Calculated properties

At the DFT (r2SCAN) level, a Na atom occupying a Ta lattice site (Na_{Ta}) in rock salt tantalum carbide (1 out of 27) shows a unit-cell parameter a of 4.466 Å, an average distance from the dopant site to its 6 nearest neighbors of 2.302 Å and a change in average atomic volume of 0.252 %.
According to r²SCAN+D3(BJ), a Ga atom occupying a W lattice site (Ga_{W}) (next to 6 Se) in NbW₃S₂Se₆ (space group Imm2, no. 44) (1 out of 6) has a unit-cell parameter a of 3.352 Å, a cell length b of 25.36 Å, a c-axis length of 5.834 Å, an average distance from the dopant site to its 6 nearest neighbors of 2.575 Å and a change in average atomic volume of 2.455 %.
According to DFT-PBEsol, a Co atom occupying a Ni lattice site (Co_{Ni}) in Mo₇Ni (space group Im3̄m, no. 229) (1 out of 4) has a unit-cell parameter a of 6.185 Å, an average distance from the dopant site to its 8 nearest neighbors of 2.666 Å and a change in average atomic volume of 0.001 %.
According to DFT (r2SCAN), barium aluminum niobate (space group Fm3̄m, no. 225) has a unit-cell parameter a of 7.976 Å.
At the DFT (r2SCAN) level, a Mn atom occupying a Cu lattice site (Mn_{Cu}) in quadruple perovskite SrFe₄Cu₃O₁₂ (space group Im3̄, no. 204) (1 out of 6) (remark: doubtful) shows a unit-cell parameter a of 7.308 Å, an average distance from the dopant site to its 4 nearest neighbors of 1.913 Å and a change in average atomic volume of 1.141 %.
According to hybrid DFT (HSE06), a Sb atom occupying a Ta lattice site (Sb_{Ta}) in ferroelectric lithium tantalate (space group R3c, no. 161) (1 out of 14) has a unit-cell parameter a of 5.137 Å, a c-axis length of 13.76 Å, an average distance from the dopant site to its 6 nearest neighbors of 1.978 Å and a change in average atomic volume of -0.239 %.
At the DFT-PBEsol level, a Ge atom occupying a Fe lattice site (Ge_{Fe}) (next to 8 Fe) in D03 Fe₃Ga (space group Fm3̄m, no. 225) (x_Ge = 8.33%) shows a unit-cell parameter a of 5.674 Å, an average distance from the dopant site to its 8 nearest neighbors of 2.438 Å and a change in average atomic volume of 0.450 %.
At the DFT (r2SCAN) level, Y₆MnSn₂ (space group P6̄2m, no. 189) shows a unit-cell parameter a of 8.292 Å, a c-axis length of 4.332 Å, a crystallographic density Dx of 5.316 g cm⁻³, an avg. NN distance rNN of 3.140 Å and a minimum interatomic distance of 2.985 Å.
At the DFT (r2SCAN) level, BaLaAl₂O₆ (space group Fm3̄m, no. 225) shows a unit-cell parameter a of 7.694 Å.
At the DFT-PBEsol level, Fe₂Ni₅ (space group R3̄m, no. 166) shows a unit-cell parameter a of 2.459 Å and a c-axis length of 42.42 Å.
At the DFT (r2SCAN) level, Sb substituting for Ge (10-fold site) in ScFe6Ge4 (space group R-3m) (1 in 16) (remark: not the ground state) shows a unit-cell parameter a of 5.106 Å, a c-axis length of 20.30 Å, an average distance from the dopant site to its 10 nearest neighbors of 2.660 Å and a change in average atomic volume of 1.334 %.
At the DFT (r2SCAN) level, W₇Ni₆ (space group R3̄m, no. 166) shows a unit-cell parameter a of 4.755 Å, a c-axis length of 26.24 Å, a crystallographic density Dx of 15.89 g cm⁻³, an avg. NN distance rNN of 2.482 Å and a minimum interatomic distance of 2.352 Å.
At the DFT (r2SCAN) level, Nb2GaC MAX phase (space group P63/mmc) shows a unit-cell parameter a of 3.141 Å, a c-axis length of 13.53 Å, a crystallographic density Dx of 7.686 g cm⁻³, an avg. NN distance rNN of 2.344 Å and a mean separation ⟨d⟩ between carbon and its 6 closest neighbors of 2.184 Å. Experimentally, it has a = 3.13, c = 13.56 Å (powder) and a density of 7.73 g/cm³.
At the DFT (r2SCAN) level, a Pt atom occupying a Cu lattice site (Pt_{Cu}) (site 3 of 4) in NiCu₃ (space group R3̄m, no. 166) (x_Pt = 16.7%) shows a unit-cell parameter a of 2.581 Å, a c-axis length of 49.36 Å, an average distance from the dopant site to its 12 nearest neighbors of 2.634 Å and a change in average atomic volume of 6.619 %.
According to DFT (r2SCAN), HfNb₂CN₂ (space group I4mm, no. 107) has a unit-cell parameter a of 3.150 Å and a c-axis length of 13.66 Å.
According to DFT (r2SCAN), a Mg atom occupying a Zn lattice site (Mg_{Zn}) in LaZnNiGe₂ (space group I4̄m2, no. 119) (1 out of 5) has a unit-cell parameter a of 4.196 Å, a c-axis length of 10.45 Å, an average distance from the dopant site to its 4 nearest neighbors of 2.538 Å and a change in average atomic volume of 1.194 %.